Computed values

DFT-r2SCAN predicts that Zn4Y6CdMg [P4/mmm, no. 123] (remark: without LO-TO splitting) has an ω_max(Γ) of 224 cm^-1. EAM (force field) predicts that Ni2Pt2Co3Pd3 [P4mm, no. 99] has a Voigt–Reuss–Hill shear modulus of 60.84 GPa, an E_Hill of 165.3 GPa, a c11 of 291.3 GPa, a c12 of 126.0 GPa, a c13 of 174.5 GPa and a c33 of 226.2 GPa. DFT-PBEsol gives KRbCl2F12 [R-3, no. 148] (-2% biaxial strain parallel to (11-20)) a reciprocal of the direction-averaged inverse hole effective mass of 4.238 m_e, a strain-induced change in total energy of 2.461 meV atom⁻¹ and an average in-plane stress (σxx + σyy)/2 (tensile > 0) of -0.796 GPa. DFT-PBEsol gives Pb3Si2C3 [Fmm2, no. 42] an electronic DOS in a window of about ±0.2 eV centered on the Fermi energy of 0.530 states/eV per atom. DFT-HSE06 predicts that huanzalaite (magnesium tungstate) ([010] axis strained uniaxially by -0.5%) has a calculated Eg (direct) of 4.998 eV, a strain-induced change in total energy of 0.192 meV atom⁻¹ and a uniaxial tensile stress (negative in compression) of -0.906 GPa. When unstrained MgWO4 (wolframite, monoclinic, P2/c) is measured, the band gap is 4.06 eV. r2SCAN+rVV10 predicts that VMo3Se4Te4 [Pm, no. 6] ([010] axis strained uniaxially by -3%) has a calculated bandgap of 0.0 eV. DFT (LDA) gives Ga5Ir2Ba [Immm, no. 71] (+4.5% [001]/[100] shear strain) a calculated bandgap of 0.0 eV. PET-MAD-S 1.6 (machine-learned potential) predicts that Sc6P4SeS [C2, no. 5] has a B0 of 89 GPa. DFT-r2SCAN gives Al2Mg3Co6Si [Immm, no. 71] (pressure: 1.5 GPa) a volume of 12 Å3/atom. DFT-PBEsol predicts that Be3Hg4Se2Te5 [R3m, no. 160] has a volume of 27 Å3/atom. DFT-r2SCAN gives Cr2SrO5 [P21/m, no. 11] a volume of 13 Å3/atom. optB88-vdW predicts that sodium antimonate [Cmcm, no. 63] ([010] axis strained uniaxially by +1%) (remark: doubtful) has a reciprocal of the direction-averaged inverse hole effective mass of 1.638 m_e. BEEF-vdW predicts that ZnWV [P3m1, no. 156] (-2% biaxial strain parallel to (11-20)) has an electronic DOS in a window of about ±0.2 eV centered on the Fermi energy of 0.746 states/eV per atom, a mean Fermi speed of 3.036 10⁵ m/s, a strain-induced change in total energy of 14.44 meV atom⁻¹ and an average in-plane stress (σxx + σyy)/2 (tensile > 0) of -8.267 GPa. DFT-r2SCAN gives Mo5TaTi2 [P4/mmm, no. 123] a volumetric mass density of 9.870 g/cm3, a mean distance to the closest neighbouring atom of 2.742 Å, a unit-cell edge length a of 6.335 Å and a cell parameter along the c axis of 6.342 Å. DFT-PBEsol predicts that CuInSn [P4mm] (at 4 GPa) has an electronic DOS in a window of about ±0.2 eV centered on the Fermi energy of 0.396 states/eV per atom. DFT-PBEsol predicts that MnFe2Al4 [R-3m] (remark: not the ground state) has a volume of 13 Å3/atom.